Computed values

1. CsRb<sub>5</sub>Au<sub>2</sub>Br<sub>4</sub> (cesium rubidium gold bromide) (C2/m), biaxial ε<sub>∥</sub> = -1%, (001) plane: r²SCAN+D4 static ε<sub>r</sub> 5.1
2. ordered In<sub>0.75</sub>Al<sub>0.25</sub>As (P3m1): AM05 (remark: without LO-TO splitting) ω<sub>max</sub>(Γ) 350 cm⁻¹
3. HfNiC (hafnium nickel carbide) (P-62m): SevenNet-l3i5 (machine-learned potential) lowest zone-center optical phonon frequency (negative if imaginary) 110.2 cm⁻¹
4. intermetallic BaNi<sub>3</sub>Ag<sub>2</sub> (P6/mmm), at the lattice parameters of BaPt<sub>3</sub>Ag<sub>2</sub>: r2SCAN meta-GGA (remark: without LO-TO splitting) ω<sub>max</sub>(Γ) 163 cm⁻¹
5. Al<sub>3</sub>GaP<sub>2</sub>As<sub>2</sub> (Amm2), +1.6% [100] uniaxial strain: r²SCAN-L volume 21.7 Å3/atom
6. Sc<sub>4</sub>Y<sub>3</sub>N<sub>7</sub> (scandium yttrium nitride) (Immm): PET-OMat-S+D3(BJ) (machine-learned potential) G<sub>H</sub> 139.0 GPa, aggregate Young's modulus Y (VRH) 331.8 GPa, isotropic Poisson ratio (VRH) 0.194, longitudinal wave velocity of the polycrystalline aggregate 8.447 km s⁻¹, shear sound speed (polycrystalline) 5.207 km s⁻¹, θ<sub>D</sub> from elastic constants 735.0 K
7. SnPb<sub>3</sub>Se<sub>2</sub>Te<sub>2</sub> (Fmm2): r2SCAN meta-GGA lattice parameter a 8.932 Å, length of lattice vector b 12.67 Å, lattice parameter c 9.190 Å, density 7.367 g/cm3, average nearest-neighbour interatomic distance 3.009 Å
8. intermetallic RhIr<sub>2</sub>Al<sub>4</sub> (R-3m): r2SCAN meta-GGA density 9.572 g/cm3, average nearest-neighbour interatomic distance 2.518 Å, lattice parameter a 4.203 Å, lattice parameter c 20.25 Å, mean Ir-site bond distance (CN = 11) 2.662 Å
9. intermetallic Pt<sub>2</sub>Ni<sub>2</sub>CuRu<sub>3</sub> (Fmmm), biaxial ε<sub>∥</sub> = -2%, (001) plane: r2SCAN meta-GGA calculated E<sub>gap</sub> 0.00 eV
10. CsCl<sub>3</sub> (cesium chloride) (R-3m): HSE06 hybrid DFT calculated E<sub>gap</sub> 4.05 eV
11. intermetallic HfRuAl<sub>2</sub> (F-43m), at the lattice parameters of TiRuAl<sub>2</sub>: SCAN+rVV10 calculated lowest direct bandgap 0.268 eV
12. MgGa<sub>2</sub>SiAs<sub>4</sub> (I-42m): r2SCAN meta-GGA formation energy from the elements -0.43 eV/atom
13. KAuO<sub>2</sub> (potassium aurate) (Cmcm), biaxial ε<sub>∥</sub> = -1.5%, (001) plane: optB88-vdW volume 18.6 Å3/atom [experimental value: unstrained KAuO2 (Pmmm): volume 15.75 Å³/atom (diffraction)]
14. BiS<sub>2</sub> (bismuth disulfide) (C2/m): MACE-MPA-0+D3(BJ) (machine-learned potential) (remark: without LO-TO splitting) ω<sub>max</sub>(Γ) 482 cm⁻¹
15. MgBe<sub>5</sub>S<sub>2</sub>Te<sub>4</sub> (P3m1): MACE-MPA-0 (machine-learned potential) second-order elastic constant C<sub>44</sub> 14.34 GPa, isotropic Poisson ratio (VRH) 0.337, longitudinal wave velocity of the polycrystalline aggregate 4.522 km s⁻¹, shear sound speed (polycrystalline) 2.245 km s⁻¹, θ<sub>D</sub> from elastic constants 268.9 K
16. AgNiP (silver nickel phosphide) (I4/mmm): DFT (PBEsol) density of states N(E) averaged over approximately E<sub>F</sub> ± 0.2 eV 0.628 states/eV per atom, intraband plasma frequency ω<sub>p</sub> (isotropic average) 3.898 eV, intraband plasma energy for polarisation parallel to the basal plane 4.481 eV, c-axis Drude plasma frequency 2.329 eV, direction-averaged ρλ 12.39 10⁻¹⁶ Ω m², (ρλ)_ab 9.803 10⁻¹⁶ Ω m²
17. intermetallic SrMg<sub>2</sub>PtSn (Fmm2): r2SCAN meta-GGA density of states N(E) averaged over approximately E<sub>F</sub> ± 0.4 eV 0.482 states/eV per atom
18. ZrNH (F-43m): PET-OMAD-S (machine-learned potential) volume 10.2 Å3/atom
19. Ga<sub>3</sub>B<sub>2</sub>Sb<sub>5</sub> (Imm2): PET-MAD-S 1.6+D3(BJ) (machine-learned potential) mean phonon thermal conductivity κ<sub>ph</sub> at a temperature of 300 K 33.31 W m-1 K-1, orientation-averaged phonon thermal conductivity at 300 K for isotopically pure material 34.14 W m-1 K-1
20. D022 VPd<sub>3</sub> (I4/mmm), [100], [001] shear strain component = +4.5%: DFT (PBEsol) density of states N(E) averaged over approximately E<sub>F</sub> ± 0.2 eV 0.834 states/eV per atom, ⟨v<sub>F</sub>⟩ 2.876 10⁵ m/s, DOS spin polarization near E<sub>F</sub> 19.01 %, largest single-site spin moment (m<sub>max</sub>) 0.310 Bohr magnetons, E<sub>strain</sub> 11.25 meV/atom, shear component of the stress tensor 5.685 GPa
21. WB<sub>2</sub> (tungsten diboride) (Pmmn): WC density of states N(E) averaged over approximately E<sub>F</sub> ± 0.2 eV 0.153 states/eV per atom
22. intermetallic MgNiCuSn (F-43m): BEEF-vdW (remark: without LO-TO splitting) ω<sub>max</sub>(Γ) 245 cm⁻¹
23. full-Heusler HfRh<sub>2</sub>Al: optB88-vdW volume 15.8 Å3/atom
24. Ba2OsBiO6 (R-3), -1.5% uniaxial strain along [1-100]: DFT-LDA (remark: not the ground state) total magnetic moment per atom 0.30 μB per atom